Computed values

Compound & Symmetry & System & Method & Remark & Result & experimental value \\
\hline
Ta2Zr2Ru & I4/mmm & - & r²SCAN & doubtful: it relaxed to a cell whose proportions differ from the given one's by over 8%; without LO-TO splitting & highest-frequency Γ mode without LO–TO splitting 193 cm-1 & - \\
Mo2Si2C & P63/mmc & - & r2SCAN+rVV10+SOC & - & formation enthalpy -0.05 eV/atom & - \\
MgZn4SeTe4 & R3m & - & OFR2 & - & volume 27.6 Å³ per atom & - \\
epsilon-Ag3Sn & Pmmn & +1% biaxial strain in the (001) plane & GGA-PBEsol & without LO-TO splitting & highest-frequency Γ mode without LO–TO splitting 155 cm-1 & - \\
Hg4 S1 Se1 Te2 & I-42m & - & PET-MAD-S 1.6 (machine-learned potential) & - & lowest zone-center optical phonon frequency (negative if imaginary) 24.05 cm-1 & - \\
wurtzite ZnS & - & -2.4% strain along the [11$\bar{2}$0] axis, no transverse cell relaxation & Stillinger-Weber (force field) & - & elastic strain energy 4.971 meV/atom; stress along the uniaxial loading direction (positive for tension) -3.714 GPa & - \\
SbSBr & C2/m & under an applied pressure of 2 GPa & DFT-LDA & - & lowest zone-center optical phonon frequency (negative if imaginary) 57.10 cm-1 & - \\
Cs$_2$SeF$_2$Br$_4$ & I4/mmm & - & DFT-LDA & - & calculated energy gap 1.68 eV & - \\
Cu$_4$TiTe$_4$ & I$\bar{4}$2m & under an applied pressure of 4 GPa & r²SCAN & - & volume 22.4 Å³ per atom & - \\
Mo$_2$GeSi$_3$ & P4mm & - & GGA-PBEsol & - & volume 13.7 Å³ per atom & - \\
SnGe$_6$Si & P3m1 & under an applied pressure of 1.5 GPa & r²SCAN & - & volume change -2.068 % & - \\
Ni2In2SnSb & P-4m2 & - & MACE-MPA-0 (machine-learned potential) & without LO-TO splitting & highest-frequency Γ mode without LO–TO splitting 171 cm-1 & - \\
LuNiZn$_4$ & P$\bar{6}$m2 & - & GGA-PBEsol & without LO-TO splitting & highest-frequency Γ mode without LO–TO splitting 293 cm-1 & - \\
Zn$_3$Ga$_3$Si$_2$TaO$_{14}$ & P321 & - & HSE & - & calculated energy gap 4.52 eV & - \\
Al5As4Sb & I-4 & -1.6% uniaxial strain along [001] & PET-MAD-S 1.6 (machine-learned potential) & - & average κ$_L$ at room temperature 40.46 W/m-K; lattice contribution to the thermal conductivity normal to the c axis at room temperature 41.32 W/m-K; κ$_L$,c(300 K) 38.74 W/m-K; isotropic average of the lattice thermal conductivity tensor at room temperature in the absence of isotopic disorder 40.94 W/m-K & - \\
Li$_2$AlCoO$_4$ & P2/m & - & N12 & - & direction-averaged hole mass m$_h$ (harmonic mean) 3.666 m_0; polycrystalline shear modulus in the Voigt-Reuss-Hill approximation 108.4 GPa; E$_{Hill}$ 265.6 GPa; Poisson's ratio ν$_H$ in the Hill approximation 0.225; polycrystalline longitudinal elastic wave velocity v$_l$ 8.384 km/s & - \\
Mg$_3$Er & Fm$\bar{3}$m & - & HSE & - & net spin moment 0.78 μB/atom & - \\
SrLa$_2$Cu & P4mm & - & GGA-PBEsol & - & elastic-constant Debye temperature T$_D$ 182.7 K & - \\
Li$_2$O & Fm$\bar{3}$m & shear strain of +2.25% between the [001] and [110] directions & DSH & - & calculated energy gap 8.95 eV & unstrained Li2O (Fm-3m): optical gap = 6.6 eV (optical absorption) \\
Hf2Sn & I4/mmm & on the lattice of Ti2Sn & r²SCAN & - & resistivity ρ at 300 K 26.9 micro-ohm cm & - \\
Ga$_2$AsSb & P3m1 & - & GAM & without LO-TO splitting & highest-frequency Γ mode without LO–TO splitting 230 cm-1 & - \\
Mg2Pt & C2/c & - & HSE & - & volume 16.8 Å³ per atom & - \\
chalcopyrite MgSnAs$_2$ & - & - & PET-OMAD-S (machine-learned potential) & - & compression modulus 49 GPa & - \\
Co$_3$InC & Pm$\bar{3}$m & - & r²SCAN & doubtful: the cells may be in different spin or electronic states, so their differences needn't come from the stated change & density of states N(E) averaged over approximately E$_F$ ± 0.4 eV 0.810 states/eV per atom; ω$_{max}$(Γ) of the simulation cell 699.8 cm-1 & - \\